Computed values

PBEsol predicts that trigonal CrVAs2 (P-3m1) has an enthalpy of formation of -0.30 eV per atom.

PBEsol predicts that tetragonal ZrTaC2 (P4/mmm) has an enthalpy of formation of -0.81 eV per atom.

r2SCAN gives SnC (P63mc) (+2% biaxial strain in the (0001) plane) an a-axis lattice constant of 3.640 Å, a c of 11.59 Å, a crystal density of 6.528 g/cm3, an average nearest-neighbor distance ⟨dNN⟩ of 2.196 Å, a distance from tin to the closest atom in its first coordination shell of 2.193 Å and a maximum distance from Sn to its first-shell neighbors of 2.217 Å.

LDA predicts that trigonal Hf5NbN6 (P-3m1) has a V/N of 10.9 A^3/atom.

PET-MAD-S 1.6 (machine-learned potential) gives orthorhombic ordered AlP0.25As0.75 (Amm2) (remark: without LO-TO splitting) a highest optical phonon frequency at Γ of 395 cm^-1.

LDA predicts that a 2D form of GeO has a theoretical band gap Eg of 1.87 eV.

LDA gives tetragonal CaSi2 (I41/amd) a N(E) within ~0.2 eV of EF of 0.253 states/eV per atom and an energy relative to the R-3m (form 1) phase of -12.14 meV atom⁻¹.

LDA predicts that TaN (P63/mmc) has a crystal density of 15.57 g/cm3, an average nearest-neighbor distance ⟨dNN⟩ of 2.206 Å, an a-axis lattice constant of 2.872 Å, a c of 5.821 Å and a min. NN distance for Ta of 2.206 Å. In the lab, it shows a = 3.048, c = 4.918 Å (diffraction). In the lab, TaN (ε, hexagonal, P-62m) shows a density of 14.3 g/cm³.